formula	space group	functional	remark	result	expt.
CoPt7Ge2	Cm	PBEsol+SOC	-	maximum spin magnetic moment on a single atom 1.777 μ_B; largest absolute orbital contribution to an atom's magnetic moment 0.082 μ_B	-
MgSc3Co2	P4/mmm	WC	-	maximum spin magnetic moment on a single atom 0.592 μ_B	-
Mn2SnO4	Cmmm	DFT (r2SCAN)	-	maximum spin magnetic moment on a single atom 4.403 μ_B	-
CsOsF6	R-3m	PBEsol+SOC	-	maximum spin magnetic moment on a single atom 2.024 μ_B; largest absolute orbital contribution to an atom's magnetic moment 0.146 μ_B	-
CuSiO3	Pmma	DFT (r2SCAN)	not the ground state	maximum spin magnetic moment on a single atom 0.695 μ_B	-
CaLa2VO6	R-3	hybrid DFT (HSE06)	-	maximum spin magnetic moment on a single atom 0.836 μ_B	-
FeGeO3	Pmma	HLE17	-	maximum spin magnetic moment on a single atom 3.636 μ_B	-
CuC2N2S2	P-1	rVV10	not the ground state	maximum spin magnetic moment on a single atom 0.449 μ_B	ordered moment = 0.3 μB (for Cu, at 1.4 K, by neutron diffraction, on a powder)